Computed values

According to r2SCAN meta-GGA, CsGaSe2 [C2/c] (at 1 GPa) has a lattice parameter a of 7.524 Å, a unit cell dimension b of 12.41 Å, a c-axis lattice parameter of 6.152 Å, a theoretical density of 4.569 g/cm^3, a mean nearest-neighbor separation of 2.735 Å and a d_min(Ga–first shell) of 2.411 Å. Measurements on CsGaSe2 (C2/c) find a = 7.65 Å (293 K, powder X-ray diffraction, on the paper's own axes).
At the r2SCAN meta-GGA level, ScPdAg [Cmcm] shows a lattice parameter a of 3.502 Å, a unit cell dimension b of 13.87 Å, a c-axis lattice parameter of 4.326 Å, a theoretical density of 8.197 g/cm^3, a mean nearest-neighbor separation of 2.794 Å and a d_min(Ag–first shell) of 2.797 Å.
According to r2SCAN meta-GGA, RhPdCuAl intermetallic [F4̄3m] has a lattice parameter a of 5.956 Å, a theoretical density of 9.426 g/cm^3, a mean nearest-neighbor separation of 2.579 Å, a d_min(Cu–first shell) of 2.579 Å and a longest Cu–X distance (X = first-shell neighbor) of 2.579 Å.
According to HSE06 hybrid DFT, the vanadium tin oxide VSnO₄ [Cmmm] has a lattice parameter a of 6.456 Å, a unit cell dimension b of 6.506 Å, a c-axis lattice parameter of 3.089 Å, a theoretical density of 5.981 g/cm^3, a mean nearest-neighbor separation of 1.936 Å and an average distance from V to its 6 nearest neighbors of 1.935 Å.
According to r2SCAN meta-GGA, the indium telluride In₂Te₅ [I4/m] has a lattice parameter a of 8.252 Å, a c-axis lattice parameter of 7.423 Å, a theoretical density of 5.700 g/cm^3, a mean nearest-neighbor separation of 2.864 Å, a d_min(In–first shell) of 2.834 Å and a longest In–X distance (X = first-shell neighbor) of 2.834 Å.
At the r2SCAN meta-GGA level, the strontium calcium arsenide Sr₃Ca₅As₄ [C2] shows a lattice parameter a of 6.613 Å, a unit cell dimension b of 16.18 Å, a c-axis lattice parameter of 6.610 Å, a theoretical density of 3.582 g/cm^3, a mean nearest-neighbor separation of 3.035 Å and a conventional-cell β of 90.26 °.
At the r2SCAN meta-GGA level, TaMnIrAl intermetallic [F4̄3m] shows a lattice parameter a of 6.078 Å, a theoretical density of 13.46 g/cm^3, a mean nearest-neighbor separation of 2.632 Å and an average distance from Al to its 8 nearest neighbors of 2.632 Å.
According to r2SCAN meta-GGA, RuB [P-6m2] has a lattice parameter a of 2.858 Å, a c-axis lattice parameter of 2.844 Å, a theoretical density of 9.237 g/cm^3, a mean nearest-neighbor separation of 2.178 Å and a closest interatomic contact involving ruthenium of 2.178 Å. As measured, RuB (P-6m2) has a = 2.851, c = 2.855 Å (experimental value quoted from the source's ref. 10).
At the r2SCAN meta-GGA level, the rubidium lithium tin chloride RbLiSnCl₆ [P312] (at p = 2 GPa) shows a lattice parameter a of 6.397 Å, a c-axis lattice parameter of 6.885 Å, a theoretical density of 2.884 g/cm^3, a mean nearest-neighbor separation of 2.521 Å, a d_min(Sn–first shell) of 2.439 Å and a longest Sn–X distance (X = first-shell neighbor) of 2.439 Å.
At the r2SCAN meta-GGA level, SrCaPtAu intermetallic [F4̄3m] shows a lattice parameter a of 7.280 Å, a theoretical density of 8.949 g/cm^3 and a mean nearest-neighbor separation of 3.152 Å.
At the r2SCAN+D3(BJ) level, Ti₂ZrS₄Se₂ [P3m1] (biaxially strained by -0.5% in the (0001) plane) shows a lattice parameter a of 3.525 Å, a c-axis lattice parameter of 17.59 Å, a theoretical density of 4.149 g/cm^3, a mean nearest-neighbor separation of 2.493 Å, a d_min(S–first shell) of 2.419 Å and a longest S–X distance (X = first-shell neighbor) of 2.518 Å.
According to DFT (PBEsol), Ta2CrMn3 [R-3m] has a lattice parameter a of 4.831 Å, a c-axis lattice parameter of 11.53 Å, a theoretical density of 12.37 g/cm^3, a mean nearest-neighbor separation of 2.506 Å and an average distance from Mn to its 6 nearest neighbors of 2.402 Å.